Simulation summary

| compound | symmetry | functional | result | experiment |
|---|---|---|---|---|
| MgSiAsP | I212121 | the RPA on formation and cohesion (on r2SCAN's orbitals) | E_coh (RPA) 3.47 eV per atom; formation energy E_f at the RPA level -0.47 eV per atom | - |
| C14 HfAl2 | P63/mmc | the RPA on formation and cohesion (on r2SCAN's orbitals) | E_coh (RPA) 4.70 eV per atom; formation energy E_f at the RPA level -0.43 eV per atom | - |
| CaBa2P2 | P21/c | the RPA on formation and cohesion (on r2SCAN's orbitals) | E_coh (RPA) 3.61 eV per atom; formation energy E_f at the RPA level -1.24 eV per atom | - |
| AlNaS2 | I-42d | the RPA on formation and cohesion (on r2SCAN's orbitals) | E_coh (RPA) 3.93 eV per atom; formation energy E_f at the RPA level -1.50 eV per atom | - |
| Sb2TeSe2 | R3m | the RPA on formation and cohesion (on r2SCAN's orbitals) | E_coh (RPA) 2.70 eV per atom; formation energy E_f at the RPA level -0.21 eV per atom | - |
| defect chalcopyrite Ga2HgTe4 | - | the RPA on formation and cohesion (on r2SCAN's orbitals) | E_coh (RPA) 2.48 eV per atom; formation energy E_f at the RPA level -0.37 eV per atom | - |
| Ba2SiSe3S | P21/m | the RPA on formation and cohesion (on r2SCAN's orbitals) | E_coh (RPA) 4.29 eV per atom; formation energy E_f at the RPA level -1.74 eV per atom | - |
| CaNi2As2 | I4/mmm | the RPA on formation and cohesion (on r2SCAN's orbitals) | E_coh (RPA) 3.79 eV per atom | - |
| Ca3SrO4 | Pm-3m | the RPA on formation and cohesion (on r2SCAN's orbitals) | E_coh (RPA) 5.15 eV per atom; formation energy E_f at the RPA level -3.15 eV per atom | - |
| C40 TaSi2 | P6422 | the RPA on formation and cohesion (on r2SCAN's orbitals) | E_coh (RPA) 6.10 eV per atom; formation energy E_f at the RPA level -0.436 eV per atom | formation enthalpy -119.3 kJ/mol (298 K) |
| L12 Cu3Au | Pm-3m | the RPA on formation and cohesion (on r2SCAN's orbitals) | E_coh (RPA) 3.35 eV per atom; formation energy E_f at the RPA level -0.082 eV per atom | formation enthalpy -28.45 kJ/mol (quoted from Orr) |
| ScBC | P63/mmc | the RPA on formation and cohesion (on r2SCAN's orbitals) | E_coh (RPA) 6.19 eV per atom; formation energy E_f at the RPA level -0.64 eV per atom | - |